First-principles data

PBEsol+D3(BJ) run on wurtzite ZnS (space group P63mc) finished: hole mass (harmonic mean over directions) = 0.432 m_e; vs observed: hole mass 1.4 m_e (along c, top)
PBEsol+D3 run on cubic Li3Sb (space group Fm-3m, no. 225), shear strain of +3.6% between the [001] and [110] directions finished: hole mass (harmonic mean over directions) = 0.268 m_e
DFT-LDA run on CuAu-ordered GaInP2, +2% biaxial strain parallel to (001), zero out-of-plane strain finished: hole mass (harmonic mean over directions) = 0.134 m_e, energy relative to the unstrained cell = 9.229 meV/atom, mean in-plane stress, positive in tension = 3.158 GPa
GLLB-SC run on CdGeN2 (space group R-3m) finished: hole mass (harmonic mean over directions) = 0.673 m_e
DFT (PBEsol) run on tetragonal K4Mg4P3Sb (space group I4mm, no. 107) (remark: doubtful) finished: hole mass (harmonic mean over directions) = 0.659 m_e
DFT-LDA run on trigonal BeS3Zn2 (space group P3m1, no. 156), (10-10) in-plane biaxial strain of +3% finished: hole mass (harmonic mean over directions) = 0.431 m_e, energy relative to the unstrained cell = 14.87 meV/atom, mean in-plane stress, positive in tension = 4.790 GPa
DFT (PBEsol) run on dolomite C2CaMgO6 (space group R-3, no. 148), (0001) in-plane biaxial strain of -2% (remark: doubtful) finished: hole mass (harmonic mean over directions) = 3.707 m_e
DFT (PBEsol) run on 3C-CSi, +3% biaxial strain parallel to (110), zero out-of-plane strain finished: hole mass (harmonic mean over directions) = 0.486 m_e, energy relative to the unstrained cell = 31.44 meV/atom, mean in-plane stress, positive in tension = 15.56 GPa; vs observed: unstrained CSi (3C, F-43m): hole mass 0.45 m_e
r2SCAN meta-GGA run on calcite CaCO3 (space group R-3c), +3% uniaxial strain along [0001] finished: hole mass (harmonic mean over directions) = 2.628 m_e
DFT-LDA run on CdZnS2 (space group P-4m2), at 2 GPa finished: hole mass (harmonic mean over directions) = 0.302 m_e
DFT-LDA run on trigonal C2SiTi (space group P3m1, no. 156), +1% strain applied along the [0001] axis finished: hole mass (harmonic mean over directions) = 0.303 m_e, energy relative to the unstrained cell = 0.339 meV/atom, uniaxial stress, positive in tension = 1.100 GPa
DFT-LDA run on rhombohedral N3Na (space group R-3m, no. 166), under an applied pressure of 2.5 GPa finished: hole mass (harmonic mean over directions) = 1.953 m_e
DFT (PBEsol) run on rhombohedral As2BGa (space group R3m, no. 160), -1.5% strain applied along the [0001] axis (remark: doubtful: the gap is so narrow that the bands may be inverted) finished: hole mass (harmonic mean over directions) = 0.141 m_e
WC run on wurtzite ZnO (space group P63mc), +0.8% biaxial strain in the (0001) plane finished: hole mass (harmonic mean over directions) = 0.456 m_e, energy relative to the unstrained cell = 0.971 meV/atom, mean in-plane stress, positive in tension = 1.481 GPa; vs observed: unstrained ZnO (wurtzite, P63mc): hole mass 0.59 m_e (single value)
DFT (PBEsol) run on wurtzite TeZn (space group P6_3mc, no. 186), under an applied pressure of 4.5 GPa finished: hole mass (harmonic mean over directions) = 0.248 m_e, shear modulus (Hill average) = 23.40 GPa, Young's modulus (Hill average) = 63.17 GPa, elastic constant C11 = 103.7 GPa, elastic constant C12 = 57.70 GPa; vs observed: TeZn (F-43m) at ambient pressure: shear modulus 23.4 GPa, Young's modulus 61.1 GPa; TeZn (zincblende, F-43m) at ambient pressure: hole mass 0.65 m_e (300 K)
optB88-vdW run on tetragonal AlN3Sc2 (space group I4/mmm, no. 139) finished: hole mass (harmonic mean over directions) = 0.347 m_e
PBE+D3(BJ) run on NaCl-type SSr, (001) in-plane biaxial strain of -0.75% finished: hole mass (harmonic mean over directions) = 0.527 m_e, energy relative to the unstrained cell = 1.564 meV/atom, mean in-plane stress, positive in tension = -1.075 GPa
r2SCAN meta-GGA run on hexagonal NaNbS2 (space group P6_3/mmc, no. 194), -1.5% strain applied along the [0001] axis finished: hole mass (harmonic mean over directions) = 0.596 m_e
GLLB-SC run on vacancy-ordered double perovskite Cl6Cs2Sn, under an applied pressure of 3 GPa (remark: doubtful) finished: hole mass (harmonic mean over directions) = 1.397 m_e
DFT-LDA run on trigonal BeHgS2 (space group P3m1, no. 156) finished: hole mass (harmonic mean over directions) = 0.358 m_e
r2SCAN+D3(BJ) run on trigonal BGaPSb (space group P3m1, no. 156) finished: hole mass (harmonic mean over directions) = 0.240 m_e
DFT (PBEsol) run on HgCd2S3 (space group P3m1), on the lattice of HgZn2S3 finished: hole mass (harmonic mean over directions) = 0.195 m_e
DFT (PBEsol) run on rhombohedral CNNaO (space group R3m, no. 160), (0001) in-plane biaxial strain of -1% finished: hole mass (harmonic mean over directions) = 2.406 m_e, elastic constant C11 = 37.18 GPa, elastic constant C12 = 14.52 GPa, elastic constant C13 = 21.82 GPa, elastic constant C33 = 96.57 GPa
r2SCAN meta-GGA run on rhombohedral Ba2ClN (space group R-3m, no. 166) finished: hole mass (harmonic mean over directions) = 1.807 m_e